First-principles data

PBE0-1/3 predicts that ZrSn2C3 (space group Imm2) has a mean atomic volume of 16.0 Å3/atom. r2SCAN predicts that GeSi3 (space group P-4m2) (-1.5% biaxial strain in the (001) plane) (remark: without LO-TO splitting) has an ω_max(Γ) of 505 cm^-1. In experiments on Si0.75Ge0.25 (diamond-type random alloy, Fd-3m), the highest zone-centre phonon is 502 cm⁻¹ (film, 300 K, Raman scattering). r²SCAN+D4 gives MgHgZn2S4 (magnesium mercury zinc sulfide) (space group No. 160) ((0001) plane strained biaxially by -2.4%) a computed minimum direct band gap of 1.321 eV. PET-MAD-S 1.6 (machine-learned potential) predicts that Hf8CuRuRh2 intermetallic (space group No. 139) has a K0 of 130 GPa. vdW-DF-cx predicts that CaAgAsO4 (space group No. 82) (remark: doubtful: it relaxed to a cell whose proportions differ from the given one's by over 8%) has an effective mass of electrons of 0.49 mₑ. r2SCAN gives RhPdZnAl intermetallic (space group No. 99) a mean atomic volume of 13.6 Å3/atom. r²SCAN+D3(BJ) predicts that TaO2H (space group No. 160) has a mean atomic volume of 9.7 Å3/atom. SevenNet-l3i5 (machine-learned potential) gives Ca2PtN2 (calcium platinum nitride) (space group No. 139) a VRH shear modulus G of 37.93 GPa, a polycrystalline Young's modulus (Hill) of 95.49 GPa, a stiffness matrix element C11 of 104.2 GPa, a stiffness matrix element C12 of 23.94 GPa, a stiffness matrix element C13 of 39.78 GPa and a stiffness matrix element C33 of 221.7 GPa. r2SCAN gives Ag4Au2TaNbS8 (space group No. 115) ((001) plane strained biaxially by -1%) a softest optical mode frequency at q = 0 (negative if unstable) of 12.79 cm^-1. PBE0 gives HfAuIn intermetallic (space group No. 216) ((001) plane strained biaxially by +2%) a computed E_gap of 1.08 eV. HSE06 gives LaAuSn intermetallic (space group No. 186) a computed E_gap of 0.00 eV. BEEF-vdW predicts that hexagonal-diamond Ge (space group P63/mmc) (+4.5% shear strain between [0001] and [11-20]) (remark: without LO-TO splitting) has an ω_max(Γ) of 277 cm^-1. Experimentally, unstrained Ge (4-layer polytype, P63/mmc) has a highest zone-centre phonon of 299 cm⁻¹ (powder, Raman).